Computed values

Crystal & Symmetry & Method & Computed largest energy gap near the Fermi level [eV] & Computed HOMO-LUMO energy gap ΔE$_{HL}$ [eV] & measured \\
\hline
hexagonal WMoSe$_{4}$ & P$\bar{6}$m2 & PBE & 0.902 & 0.902 & Mo0.5W0.5Se2 (monolayer, P63/mmc): optical gap = 1.57 eV (monolayer, 300 K, photoluminescence) \\